formula	symmetry	theory	volume [Å³/atom]	lab value
orthorhombic Sm(HSeO3)(SeO3)·2H2O	P2_12_12_1	r2SCAN+rVV10	11.8	volume = 12.03 Å³/atom (293 K, diffraction)
orthorhombic PtCo5	Amm2	r²SCAN	11.6	-
Y2Pd3AgSn4	P-4m2	r²SCAN	21.9	-
SrCa2F7	Cm	r²SCAN	13.3	-